trigonal PbSn2SSe2 (space group P-3m1, trigonal)
functional: optB86b-vdW
calculated band gap: 0.0 eV

orthorhombic Gd2NCl2I (space group Pbcn, orthorhombic)
functional: PBE+U
a-axis lattice constant: 12.34 Å
cell length b: 8.991 Å
lattice parameter c: 6.111 Å

monoclinic Bi2ZrWO8 (space group C2, monoclinic)
functional: GGA-PBE
directional harmonic mean hole mass ⟨1/m_h*⟩⁻¹: 0.699 m_0

anatase-type zirconia, -1.5% biaxial strain in the (001) plane
functional: GGA-PBEsol
ε_⊥ (normal to the (001) plane): 2.044 %

orthorhombic Ag12Sn3Sb (space group Pmm2, orthorhombic)
functional: MACE-MPA-0 (machine-learned potential)
average volume per atom: 20 A^3/atom

rhombohedral In3SbTe6 (space group R3m, rhombohedral)
functional: rev-vdW-DF2
heat of formation: -0.2 eV/atom

orthorhombic ordered SrZr0.5Ti0.5O3 (space group Pmm2, orthorhombic)
functional: GGA-PBE
average volume per atom: 14 A^3/atom

monoclinic ordered In0.6Ga0.2Al0.2N (space group Cm, monoclinic)
functional: revPBE+D3(BJ)
remark: doubtful
directional harmonic mean hole mass ⟨1/m_h*⟩⁻¹: 0.164 m_0

hexagonal Al2AgCu (space group P-6m2, hexagonal)
functional: GGA-PBEsol
K_0: 111 GPa

trigonal NbSeTe (space group P-3m1, trigonal)
functional: PBE+D3(BJ)
average volume per atom: 23 A^3/atom

NaHF2 (space group R-3m)
functional: SevenNet-l3i5 (machine-learned potential)
average volume per atom: 12 A^3/atom
measured: volume 11.98 Å³/atom (diffraction)

rhombohedral WRu3 (space group R-3m, rhombohedral)
functional: r²SCAN
calculated band gap: 0.0 eV

CaCl2 (space group P42/mnm)
functional: SCAN
electron band mass: 0.88 m_0

orthorhombic ScInGaN3 (space group Imm2, orthorhombic), +1.2% biaxial strain in the (001) plane
functional: PET-OMat-S (machine-learned potential)
average volume per atom: 14 A^3/atom

cubic iron indium sulfide (space group Fd-3m, cubic), +2.4% uniaxial strain along [001]
functional: GGA-PBEsol
ρ: 4.714 g cm⁻³
mean NN distance: 2.381 Å
shortest Fe–neighbor distance in the first coordination shell: 2.289 Å
longest Fe bond length in the first coordination shell: 2.289 Å
average lateral strain: -0.825 %
measured: unstrained FeIn2S4 (indite, Fd-3m): density 4.67 g/cm³ (calculated from X-ray cell)

hexagonal LaNi4Cu (space group P-6m2, hexagonal), +1.5% uniaxial strain along [0001], other dimensions held
functional: GGA-PBEsol
DOS near E_F (about ±0.2 eV): 0.964 states/eV per atom
DOS spin polarization near E_F: -24.70 %
highest spin moment of any atom: 0.136 μ_B
energy difference ΔE with respect to the unstrained lattice: 2.579 meV per atom
σ_uniaxial (tensile > 0): 3.783 GPa

orthorhombic magnesium germanium nitride (space group Pna2_1, orthorhombic), +0.75% biaxial strain in the (001) plane
functional: GGA-PBEsol
longest N bond length in the first coordination shell: 2.111 Å
ε_⊥ (normal to the (001) plane): -0.490 %

dolomite CaMgC2O6 (space group R-3, rhombohedral)
functional: GGA-PBEsol
ρ: 2.882 g cm⁻³
mean NN distance: 1.480 Å
a-axis lattice constant: 4.818 Å
lattice parameter c: 15.85 Å
⟨d⟩ from the Mg site to its 6 NNs: 2.080 Å
measured: density 2.8 g/cm³ (dolomite), a = 4.808, c = 16.01 Å (dolomite, 299 K, X-ray diffraction)

rhombohedral ordered In0.5Ga0.5P0.5Sb0.5 (space group R3m, rhombohedral), +1.5% biaxial strain in the (0001) plane
functional: GGA-PBEsol
lowest zone-center optical phonon frequency (negative if imaginary): 46.68 1/cm

rhombohedral ordered Sn0.3Si0.7 (space group R3m, rhombohedral), -0.8% biaxial strain in the (0001) plane
functional: r²SCAN
ε_⊥ (normal to the (0001) plane): 0.341 %

orthorhombic TiMoCoAl (space group Pmmm, orthorhombic), +3% biaxial strain in the (010) plane, other dimensions held
functional: PET-OMat-S (machine-learned potential)
lowest zone-center optical phonon frequency (negative if imaginary): 97.44 1/cm

monoclinic HfZr2GeO8 (space group P2/m, monoclinic)
functional: LDA+U
calculated band gap: 1.9 eV

trigonal ordered Ge1.5Si0.5C (space group P3m1, trigonal), at 1 GPa
functional: r2SCAN+rVV10
change in cell volume: -1.458 %

rhombohedral In5AlN6 (space group R3, rhombohedral)
functional: GGA-PBE
calculated band gap: 0.2 eV

tetragonal FePd6Au (space group P4/mmm, tetragonal), +0.5% biaxial strain in the (110) plane
functional: GGA-PBE
ε_⊥ (normal to the (110) plane): -0.445 %

orthorhombic CoAg3 (space group Pmm2, orthorhombic), -1.5% uniaxial strain along [100]
functional: GGA-PBEsol
a-axis lattice constant: 2.688 Å
cell length b: 4.593 Å
lattice parameter c: 4.906 Å
ρ: 10.49 g cm⁻³
mean NN distance: 2.688 Å
shortest Co–neighbor distance in the first coordination shell: 2.688 Å

titanium dioxide, freestanding sheet
functional: GGA-PBEsol
VBM depth below vacuum: 8.4 eV

SiSn (space group P63mc)
functional: GGA-PBE
Hill-averaged shear modulus G_H: 37.31 GPa
polycrystalline Young's modulus (Hill): 91.49 GPa
elastic stiffness constant C11: 111.4 GPa
elastic stiffness constant C12: 32.83 GPa
elastic stiffness constant C13: 21.40 GPa
elastic stiffness constant C33: 127.1 GPa

D03 Fe3Ga (space group Fm-3m, cubic), on the lattice of Fe3Si
functional: GGA-PBE
lowest zone-center optical phonon frequency (negative if imaginary): 236.1 1/cm

monoclinic ordered SnS0.75Se0.5Te0.75 (space group Pm, monoclinic), -3.6% uniaxial strain along [010], other dimensions held
functional: optB86b-vdW
DOS near E_F (about ±0.4 eV): 0.327 states/eV per atom

rhombohedral ScNbCS (space group R3m, rhombohedral)
functional: GGA-PBEsol
calculated band gap: 0.0 eV

tetragonal In2AlAs3 (space group I-4m2, tetragonal), -3.6% biaxial strain in the (110) plane
functional: PBE+D3(BJ)
average volume per atom: 25 A^3/atom